Simulation summary

At the PBEsol level, ScAu2AgGa2 (P-3m1) shows a formation energy of -0.48 eV/atom. At the HSE06 level, Ruddlesden–Popper K2O7SrTa2 (under an applied pressure of 9 GPa) shows a calculated direct gap E_g,dir of 3.973 eV. According to AM05, CuRuScZr (F-43m) has a formation energy of -0.38 eV/atom. According to PBEsol, Co2CuTi3 (P4/mmm) (-3% biaxial strain parallel to (001)) has a V/N of 13.0 A^3/atom. At the PBEsol level, AlSnZr6 (P-6m2) shows a K_0 of 109 GPa. At the HSE06 level, Ge3PbSi2 (P3m1) shows a K_0 of 65 GPa. According to HSEsol, Ti2AlN (P63/mmc) has a N(E) within ~0.2 eV of E_F of 0.356 states/eV per atom. At the PBEsol level, AgAl2CuS4 (I-4) shows a K_0 of 83 GPa. At the MS-PBEl level, BaCaMo2O8 (I-4) (remark: doubtful) shows an electron effective mass of 3.13 mₑ. According to PBEsol, AlCuGaZn (Cmme) (remark: without LO-TO splitting) has a top zone-centre optical mode of 296 1/cm. According to HSE06, ordered Ba0.5Sr0.5NbO3 (Fm-3m) (under an applied pressure of 7.5 GPa) has a N(E) within ~0.2 eV of E_F of 0.196 states/eV per atom. At the RS-DDH level, Mg2O7SrTi2 (Imm2) (-3% axial strain in the [100] direction) shows a calculated E_g of 4.45 eV. According to HSE12, titanium disulphide (P63mc) (+0.8% biaxial strain parallel to (0001)) has a calculated direct gap E_g,dir of 1.464 eV. According to r2SCAN, Co2NiTi (P4/mmm) (remark: doubtful) has a net spin moment of 0.45 μB per atom. At the HSE06 level, InMnPd2 (Fm-3m) (under biaxial strain of +1.5% in the (001) plane, other dimensions fixed) shows a lowest optical phonon frequency at Γ (imaginary shown as negative) of 94.13 1/cm. At the PET-OMAD-S (machine-learned potential) level, Hf2N2S (I4/mmm) shows a Voigt–Reuss–Hill shear modulus of 27.32 GPa, a modulus of elasticity (Hill average) of 76.68 GPa, an elastic tensor component C11 of 157.1 GPa, an elastic tensor component C12 of 112.2 GPa, an elastic tensor component C13 of 107.4 GPa and an elastic tensor component C33 of 242.1 GPa. According to HISS, Ge2Mn2Y (I4/mmm) has a N(E) within ~0.2 eV of E_F of 0.216 states/eV per atom, a spin polarization around the Fermi energy of -26.97 % and a largest local spin magnetic moment μ_spin of 4.273 Bohr magnetons. In experiments on it, the ordered moment is 2.95 μB (for Mn). According to MACE-MPA-0 (machine-learned potential), O6PbPdPt2 (Cmmm) has a V/N of 12.9 A^3/atom. At the PET-MAD-S 1.6 (machine-learned potential) level, GeNbP (P4/nmm) shows a formation energy of -0.57 eV/atom. According to r2SCAN, Al2CNSc6 (Fm-3m) (uniaxial strain ∥ [111]: +2.4%, transverse dimensions constant) has an avg. NN distance r_NN of 2.420 Å, a shortest center-to-vertex distance in the Sc coordination polyhedron of 2.236 Å and a longest Sc–neighbour distance in the first coordination sphere of 2.251 Å. At the r2SCAN level, B4HfMg (P6/mmm) (1:1 superlattice) shows a ρλ along the c-axis of 15.37 10⁻¹⁶ Ω m². At the HSE06 level, AlCuHg2S4 (I-42m) shows an electron effective mass of 0.16 mₑ. At the r2SCAN level, CaCl2-type ruthenia shows a N(E) within ~0.4 eV of E_F of 0.605 states/eV per atom and a maximum zone-centre phonon frequency ω_max of the modelled cell of 710.9 1/cm. At the HSE06 level, anti-ReO3 tricopper nitride shows a calculated direct gap E_g,dir of 1.693 eV. In the lab, Cu3N (cubic anti-ReO3, Pm-3m) shows a smallest direct gap of 1.68 eV (film, 300 K, FTIR transmission and reflection).